Calculated properties

r2SCAN meta-GGA predicts that AlTaSe<sub>4</sub> [P2/c] has a volume of 22.7 Å3/atom. HSE06+D3(BJ) gives Hf<sub>3</sub>S<sub>5</sub>Se [R3] a stiffness matrix element C13 of 11.00 GPa, a stiffness matrix element C33 of 54.34 GPa, a stiffness matrix element C44 of 15.60 GPa and a Poisson's ratio ν<sub>H</sub> in the Hill approximation of 0.209. DFT (PBEsol) predicts that Cu<sub>5</sub>Ge [Cmmm] has a frequency of the lowest Γ-point optical mode (negative values denote imaginary frequencies) of 131.4 1/cm. DFT (PBEsol) gives Fe6Co3Ni [Amm2] a Poisson's ratio ν<sub>H</sub> in the Hill approximation of 0.322, a polycrystalline longitudinal sound velocity of 6.122 km/s, a transverse wave speed c<sub>T</sub> in a polycrystalline solid of 3.139 km/s and a Debye temperature (elastic) of 471.4 K. HSE06 hybrid DFT predicts that YGeNO<sub>2</sub> [Imma] has an electron effective mass of 0.70 m_e. MACE-MPA-0 (machine-learned potential) gives NbTaCo [Imma] a volume of 15.8 Å3/atom. optPBE-vdW predicts that Ti<sub>3</sub>Te<sub>2</sub> [I4/mmm] (remark: without LO-TO splitting) has a highest phonon wavenumber at q = 0 (without LO–TO splitting) of 276 1/cm. r2SCAN meta-GGA predicts that B19 MoIr ([001] axis strained uniaxially by -2%) has a cell length a of 4.454 Å, a lattice constant b of 2.768 Å, a c-axis lattice parameter of 4.727 Å, a mass density of 16.42 g cm⁻³, a mean distance to the closest neighbouring atom of 2.720 Å and a minimum first-shell distance around Ir of 2.720 Å. As measured, MoIr (Pmma) has a = 4.429, b = 2.752, c = 4.804 Å (diffraction, on the paper's own axes).